At the PBEsol level, ScCrGa2 intermetallic (space group P4/mmm) (remark: not the ground state) shows an enthalpy of formation of -0.2 eV/atom. At the PBE+D3 level, perovskite MgGeO3 (space group Pnma) shows a conduction-band effective mass of 0.35 m_e. At the optB86b-vdW level, WMoS2Se2 (space group P-6m2) shows a lowest zone-center optical phonon frequency (negative if imaginary) of 27.01 cm-1. At the PBE level, Li3As (space group Fm-3m) shows a static relative permittivity of 22. According to r2SCAN, yttrium scandium nitride (YSc4N5) (space group C2/m) has a volume per atom of 12 A^3/atom. At the PBE level, Nb2AsP (space group Imm2) shows a volume per atom of 17 A^3/atom. According to PET-MAD-S 1.6 (machine-learned potential), lead cadmium telluride (Pb5CdTe6) (space group C2/m) has a compression modulus of 39 GPa. As measured, unstrained HgS (F-43m) has a volume of 25.05 Å³/atom (diffraction). According to PBEsol, mercury sulfide (HgS) (space group P6_3mc) (uniaxially strained by +2% along [11-20]) has a volume per atom of 26 A^3/atom.